Calculated properties

## rhombohedral GaAlSbBi (R3m), (112̄0) face, 9.0-Å-thick slab
MACE-MPA-0 (machine-learned potential) results
surface energy per unit area: 0.40 J/m^2

## monoclinic ZrTa₄C₅ (C2/m), neutral Ta-site vacancy (V_Ta) (site 1 of 2), 30-atom supercell, referenced to the pure elements
DFT (PBE) results
formation energy: 4.27 eV

## Pt3S2Se4 (C2/m), sheet, 2 layers
PBE+D3(BJ) results
EA: 4.60 eV

## hexagonal close-packed magnesium, (0001) face, 10.3-Å-thick slab
DFT (PBE) results
remark: doubtful: it includes the strain energy of another functional's geometry
surface energy per unit area: 0.57 J/m^2
expt.: Mg (P63/mmc): mean surface energy 0.79 J/m²

## tetragonal PtNiSi₂ (P4mm)
r²SCAN+rVV10 results
remark: doubtful: it includes the strain energy of another functional's geometry
formation enthalpy: -0.48 eV/atom

## delafossite copper indium oxide, (112̄0) face, 5.0-Å-thick slab
DFT (PBEsol) results
EA: 4.27 eV

## tetragonal AgCuSn (I4/mmm), (001) face, 12.8-Å-thick slab
r2SCAN meta-GGA results
surface energy per unit area: 0.51 J/m^2

## monoclinic Sn₃SSe₅ (Cm)
HSE06@PBE results
calculated lowest direct bandgap: 1.318 eV
expt.: Sn3SSe5 (alloy, P-3m1): optical gap 1.41 eV (300 K, piezoreflectance)

## orthorhombic CaCu₂Pt₃ (Cmmm)
revPBE results
density of states N(E) averaged over approximately E_F ± 0.4 eV: 0.603 states/eV per atom
mixing energy relative to CaCu₅ and CaPt₅ in the P6/mmm structure: -91.85 meV per atom

## trigonal LaYO₃ (lanthanum yttrium oxide) (P3m1), (112̄0) face, 3.8-Å-thick slab
DFT (PBE) results
EA: 1.56 eV

## trigonal NbWS₃Se (P3m1), Bi replacing Nb (Bi_Nb), site fraction 1/4
PBE+D3(BJ) results
unit-cell parameter a: 3.301 angstrom
c-axis length: 12.31 angstrom
average distance from the dopant site to its 6 nearest neighbors: 2.725 angstrom
change in cell volume per atom: 3.836 %

## γ-copper iodide (F4̄3m)
HSEsol results
calculated lowest direct bandgap: 2.515 eV
expt.: band gap 3.1 eV (zincblende)

## chalcostibite copper antimony disulfide, (100) face, 9.0-Å-thick slab
r2SCAN meta-GGA results
surface energy per unit area: 0.46 J/m^2

## Ga3PAs2 (P63mc), (10-10) surface, 3.4 Å film
DFT (PBEsol) results
IP: 5.32 eV

## rhombohedral Ti₂N₂ClBr (R3m), two-dimensional (2D) nanosheet, 1L
DFT-LDA results
remark: doubtful
EA: 5.16 eV

## alpha-germanium telluride (R3m), (112̄0) face, 8.5-Å-thick slab
DFT (PBE) results
EA: 4.07 eV
expt.: GeTe (R3m): electron affinity 4.2 eV (2e+20 carriers per cm³, from Al-Al2O3-GeTe junction, tunnelling)